orthorhombic YSc$_{2}$N$_{3}$ (space group #63) by HSE => calculated lowest direct bandgap 1.548 eV
orthorhombic Ni$_{2}$GaBi (space group #31), uniaxially strained by +0.75% along [001] by PW91 => density of states N(E) averaged over approximately E$_{F}$ ± 0.2 eV 0.614 states/eV per atom
beta-TaNO, uniaxially strained by -1.2% along [001] by r²SCAN => calculated lowest direct bandgap 2.488 eV [lab value: unstrained TaNO (P21/c): smallest direct gap = 2.67 eV (powder, optical)]
rocksalt SrTe (space group #225), uniaxially strained by -1% along [111] by r²SCAN => volume per atom 37 Å^3/atom
YNbN2S (space group P-6m2), -0.5% uniaxial strain along [0001] by MACE-MPA-0 (machine-learned potential) => lowest zone-center optical phonon frequency (negative if imaginary) 58.97 1/cm
CaF2-type NiSi$_{2}$ by GGA-PBE (remark: without LO-TO splitting) => ω$_{max}$(Γ) 312 1/cm
BiCuSeO (space group P4/nmm), at 7.5 GPa by r²SCAN => change in cell volume -7.099 %
orthorhombic FeSe (space group #67), -1.2% isotropic strain within the (001) plane by LDA => magnetization M 0.0 μ_B/atom
trigonal TaWNbP$_{3}$ (space group #156) by MACE-MPA-0 (machine-learned potential) => formation energy per atom -0.8 eV per atom
rhombohedral Ga$_{4}$NPSb$_{2}$ (space group #160), under 1 GPa pressure by PET-MAD-S 1.6 (machine-learned potential) => volume per atom 22 Å^3/atom
tetragonal Ca$_{2}$SnPBr$_{3}$ (space group #123), uniaxially strained by +1.5% along [100] by GGA-PBEsol => density of states N(E) averaged over approximately E$_{F}$ ± 0.2 eV 0.129 states/eV per atom, energy relative to the unstrained structure 1.669 meV atom⁻¹, σ (uniaxial, tension positive) 1.224 GPa
orthorhombic Co$_{3}$Ag (space group #47), -1.5% isotropic strain within the (001) plane by GGA-PBEsol => a-axis length 2.559 Å, unit-cell edge length b 3.410 Å, c-axis lattice parameter 5.480 Å, ρ 9.889 g/cm³, mean nearest-neighbour (NN) spacing 2.399 Å, shortest Ag–neighbor distance in the first coordination shell 2.559 Å
rhombohedral La$_{2}$FeAlO$_{6}$ (space group #148) by MACE-MPA-0 (machine-learned potential) => volume per atom 12 Å^3/atom
GeSc4Te7 (space group P-3m1) by rev-vdW-DF2 => volume per atom 29 Å^3/atom
monoclinic CoMnP$_{2}$O$_{8}$ (space group #11) by PBE+U => formation energy per atom -2.3 eV per atom
rhombohedral RbPF$_{6}$ (space group #148) by LDA => direction-averaged optical dielectric constant 1.953, static refractive index n(0) averaged over directions 1.397, refractive index difference n$_{e}$ − n$_{o}$ 0.013
rhombohedral LiMn$_{4}$O$_{8}$ (space group #166) by PET-OMat-S (machine-learned potential) (remark: without LO-TO splitting) => ω$_{max}$(Γ) 581 1/cm
wurtzite Si$_{0.5}$Ge$_{0.5}$ by PBE0 => calculated band gap 1.7 eV [lab value: Si0.5Ge0.5 (alloy, amorphous): optical gap = 1.45 eV (film, hydrogenated a-Si,Ge:H, about 50 at.% Ge, glow discharge, Tauc plot)]
rhombohedral CaMn$_{4}$O$_{8}$ (space group #166) by SevenNet-0 (machine-learned potential) => volume per atom 13 Å^3/atom
monoclinic Ge$_{4}$SSe$_{2}$Te (space group #6), -2.25% strain along [010], no Poisson relaxation by B3PW91 => calculated band gap 1.3 eV
VNBr, two-dimensional (2D) nanosheet by RPBE => maximum site-projected spin moment 1.369 μB
hexagonal WReS$_{2}$Te$_{2}$ (space group #187) by LDA => density of states N(E) averaged over approximately E$_{F}$ ± 0.2 eV 0.352 states/eV per atom
monoclinic ordered InP$_{0.6}$Sb$_{0.4}$ (space group #8) by r2SCAN+rVV10 => volume per atom 29 Å^3/atom
cubic Cs$_{2}$Te (space group #225) by GGA-PBE => lowest zone-center optical phonon frequency (negative if imaginary) 52.12 1/cm, direction-averaged optical dielectric constant 3.521, static refractive index n(0) averaged over directions 1.876, refractive index difference n$_{e}$ − n$_{o}$ 0.000